DFT results

According to MACE-MPA-0 (machine-learned potential), the point defect Sb_W (site 2 of 2) in WMoN2 (space group P3m1, no. 156) (1 in 8) (remark: doubtful) has a substitution energy E_sub of 4.7 eV. At the revPBE+D3(BJ) level, Ca3SSe2 (space group P-6m2, no. 187) shows a conduction-band effective mass of 0.58 m_e. At the r²SCAN level, Hf5TiCr2N8 (space group I4/mmm, no. 139) shows a near-Fermi-level density of states (DOS, window half-width ≈ 0.4 eV) of 0.325 states/eV per atom, a spin polarization near the Fermi level of 18.44 %, a largest local spin magnetic moment μ_spin of 3.051 Bohr magnetons and an alloy formation enthalpy from the P4/mmm parent compounds Ti3CrN4 and Hf3CrN4 of 2.276 meV atom⁻¹. At the GGA-PBE level, the (010) facet of SrLaPd4As4 (space group C2/m, no. 12) (4.3 Å film) shows a theoretical VBM–CBM gap of 0.0 eV. According to WC, the (11-20) facet of In2Au3Sb5 (space group R3m, no. 160) (6.7 Å film) has a work function Φ of 4.5 eV. According to GGA-PBE, the point defect Al_Ge (site 2 of 6) in Ge3Si (space group P3m1, no. 156) (1 in 24) has a substitution energy E_sub of 0.4 eV. According to GGA-PBEsol, the point defect V_Rb⁰ in vacancy-ordered double perovskite Rb2WCl6 (36-atom cell, from the pure elements) has a formation enthalpy of 2.7 eV. According to r²SCAN, the point defect Cu_Pt in Ti2Pt2SiGe (space group P-4m2, no. 115) (1 in 8) has an a of 4.160 angstrom, a length of lattice vector c of 5.889 angstrom, an average bond length at the dopant site (8 nearest neighbors) of 2.501 angstrom and an atomic volume change ΔΩ/Ω0 of -1.104 %. According to HSE06@PBE, Bi2O2BrCl (space group Imma, no. 74) has a theoretical VBM–CBM gap of 3.2 eV. According to PET-OMat-S (machine-learned potential), Ti2NbTa2C5 (space group C2/m, no. 12) has a Voigt–Reuss–Hill shear modulus of 178.8 GPa and a Young's modulus E in the Hill approximation of 442.0 GPa. At the LDA level, a 2D sheet of TaSe2 (space group P63/mmc, no. 194) (5 layers) shows a work function Φ of 5.7 eV. Experiment gives TaSe2 (P63/mmc) a work function of 5.5 eV (film, 4 layers, in-situ ultraviolet photoemission). According to r²SCAN+rVV10, the (001) facet of C49 ZrSi2 (7.3 Å film) (remark: doubtful) has a near-Fermi-level density of states (DOS, window half-width ≈ 0.2 eV) of 0.355 states/eV per atom.